Formula, Symmetry, Case, Functional, Volume [Å^3/atom], observed
Bi16LaSr7O48, "P-31m, #162", -, HSE06, 15.9, -
Al2Ca2O5, "Ima2, #46", -, r²SCAN+rVV10, 11.2, -
tetragonal Na3PS4, -, -, r²SCAN, 21.2, "volume 21.44 Å³/atom (300 K, diffraction)"
CdY2S4 thiospinel, -, -, r²SCAN, 25.4, -
double perovskite LiBa2ReO6, Fm-3m, -, r²SCAN, 13.4, -
ZrMg2, "I4/mmm, #139", -, r²SCAN, 22.3, -
BaCuScS3, Cmcm, -, r²SCAN, 21.4, -
Ga15PtGe4Sb8Te4, "Cm, #8", -, r²SCAN+rVV10, 27.1, -
InZn2Zr2, "P4/mbm, #127", -, r²SCAN, 19.0, -
Ga4CoFe2, "C2/m, #12", -, r²SCAN, 13.7, -
SnNi2Pu2, "P4/mbm, #127", -, r²SCAN, 19.8, -
RuMg3Sc2, "P4/mmm, #123", -, r²SCAN, 20.9, -
Co2HfGa, Fm-3m, -, r²SCAN, 13.6, -
Al15As17S48, "Cm, #8", NM calculation, optB86b-vdW, 21.5, -
Mo4InO6, "P4/mbm, #127", -, r²SCAN, 12.2, -
Y2GeAs, "Cmcm, #63", -, r²SCAN+rVV10, 23.7, -
Cu3Ga2Se6O18, "P2_1/c, #14", -, r²SCAN, 13.1, "volume 13.08 Å³/atom (293 K, diffraction)"
CrSc3O6, "R-3, #148", -, r²SCAN, 11.3, -
SrBe2As2, I4/mmm, -, r²SCAN+rVV10, 18.3, -
L21 AlMnFe2, -, NM calculation, r²SCAN, 10.8, -
MgAg2SiS4, "Pmn2_1, #31", -, r²SCAN, 21.6, -
WC-type HfS, -, -, r²SCAN+rVV10, 17.0, -
Be12Mo, "I4/mmm, #139", -, r²SCAN, 8.4, -
Mn13Ge2, P-1, -, r²SCAN+rVV10, 14.3, -
tetradymite-type Bi2Te2Se, R-3m, -, vdW-DF-cx, 32.0, -
AlMg2AgSe4, "I-42m, #121", -, r²SCAN+rVV10, 25.1, -
MoF3, "R-3c, #167", -, r²SCAN, 14.2, volume 14.10 Å³/atom (diffraction)
RuCo2Si2, "Pmma, #51", -, r²SCAN, 12.3, -
Al2TiSi, "I-4m2, #119", -, r²SCAN, 14.6, -
Zn5Rh6Mn, "Cmmm, #65", -, r²SCAN, 13.3, -
Li4Mn3V3Sb2O16, P1, -, r²SCAN+U, 10.5, -
Zr3SiN2, "P6_3/mmc, #194", -, r²SCAN, 14.3, -